Q: What does optB86b-vdW give for trigonal Ba3O(OH)4 in P-3m1, no. 164?
A: The volume is 16.4 Å³ per atom.

Task: estimate the r2SCAN meta-GGA result for AgCrGeS4 in P2/m.
Answer: energy of formation -0.55 eV per atom

Task: estimate the r2SCAN+rVV10 result for tetragonal LuHCl in P4/nmm, no. 129.
Answer: ratio of the second-greatest to the greatest of the three principal plasma energies 1

Q: What does r2SCAN+U give for monoclinic Li2Ni3O5 in C2/m, no. 12 (remark: the magnetic order is undecided)?
A: The net moment is 0.40 μB per atom.

Task: estimate the PBEsol, harmonic result for monoclinic KBe2Br3Cl2 in C2, no. 5.
Answer: lowest optical phonon at Γ (negative if imaginary) by PBEsol 37 cm⁻¹, highest phonon at Γ without the LO shift by PBEsol 600 cm⁻¹, lowest phonon among the waves that double the cell (negative if imaginary) by PBEsol 25 cm⁻¹, most imaginary phonon (negative, or 0 if there is none) by PBEsol 0 cm⁻¹, top of the phonon spectrum by PBEsol 639 cm⁻¹ and mean phonon frequency by PBEsol 212 cm⁻¹

Q: What does r2SCAN meta-GGA give for hexagonal CaPt2B in P6222, no. 180?
A: The net moment is 0.00 μB per atom.

Q: What does GGA-PBEsol give for monoclinic MoO3·H2O in P21, no. 4?
A: The energy of formation is -1.60 eV per atom.
Measurements on H2MoO4 (P-1) find a formation enthalpy of -256.9 kcal/mol (298 K, white form).

Task: estimate the r2SCAN meta-GGA result for half-Heusler ZrIrSb.
Answer: density 10.61 g/cm³, energy above competing phases -350 meV/atom and cohesive energy 6.23 eV/atom

Task: estimate the r2SCAN meta-GGA result for tetragonal yttrium phosphate in I-42m, no. 121.
Answer: net moment 0.00 μB per atom

Q: What does r2SCAN+rVV10 give for rhombohedral ordered Ga0.5Al0.5Sb in R3m, no. 160?
A: The computed Kane energy of the transition across the least direct gap is 8.76 eV and the computed height of the onset of absorption above the band gap is 0.17 eV.

Q: What does r2SCAN meta-GGA give for tetragonal Ni2BeP2 in I4/mmm, no. 139?
A: The volume is 12.3 Å³ per atom.

Task: estimate the r2SCAN+rVV10 result for cubic Na2CuSbSe3 in P213, no. 198.
Answer: volume 24.9 Å³ per atom

Q: What does r2SCAN, from the optical spectrum give for hexagonal Pd6Si2P in P-62m, no. 189?
A: The plasma energy of the free electrons is 4.32 eV.

Q: What does r2SCAN meta-GGA give for orthorhombic manganese titanate in Pnma, no. 62?
A: The volume is 10.2 Å³ per atom.
Experiment gives MnTiO3 (R-3) a volume of 10.89 Å³/atom (diffraction).

Task: estimate the r2SCAN+rVV10 result for cubic AcPo in Fm-3m, no. 225.
Answer: volume 39.6 Å³ per atom

Task: estimate the GGA-PBE result for tetragonal TcIrSn4 in P4/mmm, no. 123.
Answer: computed band gap 0.00 eV

Task: estimate the r2SCAN+rVV10 result for tetragonal Cs2ZnF4 in I4/mmm, no. 139.
Answer: density 5.27 g/cm³, energy above competing phases -8 meV/atom and cohesive energy 3.87 eV/atom

Task: estimate the r2SCAN meta-GGA result for OsIrBeB2 in P4/nmm.
Answer: net moment 0.00 μB per atom

Q: What does r2SCAN+rVV10 give for hexagonal zinc acetylide in P-6m2, no. 187?
A: The share of sunlight that a flat surface absorbs is 51 %, the plasmonic quality −ε1/ε2 at 633 nm is 0.00, the reflectance at 633 nm is 27 % and the contrast of the reflectance between polarisations at 633 nm is 21 points.

Task: estimate the HSE06 hybrid DFT result for tetragonal Li4MoO5 in I4, no. 79.
Answer: computed least direct gap 4.42 eV

Q: What does r2SCAN+rVV10 give for YMgTl in P-62m?
A: The spin polarisation of the current, negative for the minority spin is 0.0 %, the root-mean-square Fermi velocity is 4.59 10⁵ m/s, the lowest plasma frequency of any direction is 1.11 eV, the resistivity times mean free path is 114.6 10⁻¹⁶ Ω m², the resistivity times mean free path, along the best axis is 65.0 10⁻¹⁶ Ω m² and the resistivity times mean free path, along the worst axis is 185.6 10⁻¹⁶ Ω m².

Q: What does r2SCAN meta-GGA give for Ca2HgSi in Fm-3m?
A: The energy of formation is -0.53 eV per atom.

Task: estimate the r2SCAN+rVV10 result for rhombohedral GaCr3O4(OH)4 in R3m, no. 160.
Answer: energy of formation -1.91 eV per atom

Q: What does r2SCAN+rVV10 give for scheelite-type calcium selenate?
A: The net moment is 0.00 μB per atom.